How well do first-principles methods describe Na3P11 (Pbcn)?

Volume: measured: 22.77 Å³/atom (diffraction) | calculated: HSE06 hybrid DFT 23.48 Å³/atom; r2SCAN meta-GGA 22.96 Å³/atom